DFT results

Crystal, Symmetry, System, Theory, Remark, Magnetic moment [μB per atom], measured
tetragonal NbVPt6, "P4/mmm, no. 123", -, DFT-PBEsol, -, 0.3, -
tetragonal FeRh2Al, "P4/mmm, no. 123", on the lattice of FeRh2In, SCAN+rVV10, -, 1.1, -
orthorhombic TiV2CrN4, "Cmmm, no. 65", -, DFT-HSE06, doubtful, 0.2, -
tetragonal SmMn2Sn2, "I4/mmm, no. 139", -, PBEsol+SOC, not the ground state, 2.4, -
rhombohedral LaRu2FeO6, "R3, no. 146", +2.4% biaxial strain in the (0001) plane, OFR2, -, 0.5, -
Mn2Co3NiAu2N, Fmm2, -2.25% biaxial strain in the (001) plane, DFT-PBEsol, -, 1.1, -
monoclinic LiSc2OsO6, "P21/c, no. 14", +1% biaxial strain in the (001) plane, DFT-PBEsol, -, 0.3, -
NpAlGa, P6/mmm, P6/mmm order with 20% unlike pairs, DFT-HSE06, -, 1.4, -
tetragonal CoPd7, "I4/mmm, no. 139", -, DFT-r2SCAN, -, 0.6, -
orthorhombic RbNaMnF5, "Pmmm, no. 47", -, DFT-HSE06, -, 0.5, -
tetragonal Ta2MnPd9, "I4/mmm, no. 139", I4/mmm order with 67% unlike pairs, DFT-PBEsol, not the ground state, 0.4, -
tetragonal Pd4Co4Si3Ge, "I4mm, no. 107", on the lattice of Pd4Pt4Si3Ge, HISS, -, 0.5, -
monoclinic MnNbSe3, "P21/m, no. 11", on the lattice of MnVSe3, rVV10, -, 0.0, -
SrEu3Mg4, P4/mmm, -, PBEsol+U, -, 2.7, -
trigonal SrCoInO6, "P-31c, no. 163", -, DFT-HSE06, -, 0.4, -
half-Heusler NiMnSb, -, +2.25% biaxial strain in the (001) plane, DFT-r2SCAN, -, 1.4, "unstrained NiMnSb (cubic, F-43m): saturation moment per atom = 1.31 μB (low temperature)"
tetragonal LaCr2SiGeC, "P4mm, no. 99", -, HISS, -, 0.8, -
L12 CoPt3, -, "+1% uniaxial strain along [001], other dimensions held", MS-PBEl, -, 0.8, unstrained Co0.25Pt0.75 (Pm-3m): saturation moment per atom = 0.61 μB
Pu2Rh2In, P4/mbm, +1.5% shear strain between [110] and [001], DFT-HSE06, -, 2.0, -
SrNiO2, Cmcm, on the lattice of SrZnO2, DFT-PBEsol, -, 0.4, -
AlB2-type chromium diboride, -, -, LDA+SOC, "doubtful: the run may have ended in a false, metastable or unconverged electronic or spin state", 0.0, -
triclinic TiAgF6, "P-1, no. 2", -, TM, -, 0.1, -
orthorhombic K2VCl3F, "Immm, no. 71", spins ferromagnetic, DFT-HSE06, -, 0.4, -
Ti2CrPt, Ama2, -, DFT-PBEsol, not the ground state, 0.2, -
rhombohedral Fe5Co2Ni, "R3m, no. 160", "+3.6% biaxial strain in the (0001) plane, other dimensions held", DFT-HSE06, -, 2.5, -
cubic Ir7Co, "Fm-3m, no. 225", -, HSE03, -, 0.4, -
tetragonal W2Co3Al, "P4/mmm, no. 123", on the lattice of Ti2Co3Al, DFT (LDA), -, 0.3, -
tetragonal Ba4CuO5, "I4/m, no. 87", -, BEEF-vdW, -, 0.1, -
Hf4V5, I4/mmm, -, r2SCAN-L, -, 0.8, -
trigonal VWS2Se2, "P-3m1, no. 164", -, r2SCAN+D3(BJ)-ATM, -, 0.2, -
IrAuF6, R-3, -, r2SCAN+SOC, -, 0.2, -
NpSi3, P4/mmm, +0.8% biaxial strain in the (001) plane, PBEsol+D3(BJ), -, 0.0, -